DFT results

WB2 (space group R-3m); r2SCAN+SOC; V/N: 9.5 Å^3/atom [experiment: WB2 (P6/mmm): volume = 8.03 Å³/atom (diffraction)]
GaTeSiAs (space group P3m1), nanosheet, number of layers: 3; HSE06+D3 (remark: doubtful); computed energy gap: 1.07 eV
SnGa2O4 (space group Ama2), Vac_Sn^0 defect, 42-atom simulation cell; DFT-HSE06; average outward relaxation of the first-neighbor shell around the defect: 0.481 angstrom; maximum change in position of a host atom: 1.362 angstrom
BaAu2SnS4 (space group I222), (010) surface, 11.5 Å film; MS0; E_vac − E_CBM: 4.21 eV
Ga6AlP3As4 (space group Cm), neutral As vacancy (site 1 of 4), 42-atom cell; DFT-HSE06; computed widest band gap in the vicinity of the Fermi level: 0.299 eV; computed energy gap between occupied and unoccupied states: 0.000 eV; maximum local spin moment: 0.142 μ_B
Ta2NbW5 (space group I4/mmm); PET-MAD-S 1.6 (machine-learned potential); elastic tensor component C44: 88.66 GPa; Poisson's ratio (Voigt–Reuss–Hill average): 0.309; longitudinal sound velocity v_l (polycrystalline): 4.205 km/s; transverse acoustic velocity v_T in polycrystalline form: 2.211 km/s; Debye temperature from elastic constants: 288.3 K
ordered TiTa0.5Nb0.5N2 (space group I4/mmm), (1 0 0) surface plane, t_film = 4.3 Å; DFT-HSE06 (remark: doubtful); workfunction: 2.55 eV
CaWO4 (space group I41/a), (101) surface, 14.2 Å film; DFT-r2SCAN; surface formation energy: 0.70 J/m²
MgScPd6 (space group P4/mmm), Pd_Mg^0 defect, 32-site supercell, all Δμ = 0 relative to the elemental phases; BEEF-vdW (remark: doubtful: it includes the strain energy of another functional's geometry); formation energy E_f: 1.72 eV
ordered AlP0.5As0.5 (space group C2/m); DFT-PBEsol; density of states within about 0.4 eV of the Fermi energy: 0.215 states/eV per atom
YScAuAg (space group F-43m), (1 1 0) surface plane, t_film = 7.4 Å; DFT-PBEsol; surface formation energy: 1.18 J/m²
Sr2AgGe2 (space group C2/m), C_i^0 defect, 30-site supercell, all Δμ = 0 relative to the elemental phases; WC (remark: doubtful: it includes the strain energy of another functional's geometry); formation energy E_f: 2.12 eV
CsKHgTe (space group P4222); DFT-r2SCAN; V/N: 40.8 Å^3/atom
Nb4Cr3 (space group P6/mmm); PET-OMat-S (machine-learned potential); bulk modulus B: 207 GPa
Cu3InSe4 (space group I-42m), (1 0 0) surface plane, t_film = 14.0 Å; DFT-PBEsol; workfunction: 5.01 eV
Ir4ZnSn7 (space group Fd-3m), distant dopant pair; DFT-HSE06 (remark: doubtful); density of states within about 0.4 eV of the Fermi energy: 0.433 states/eV per atom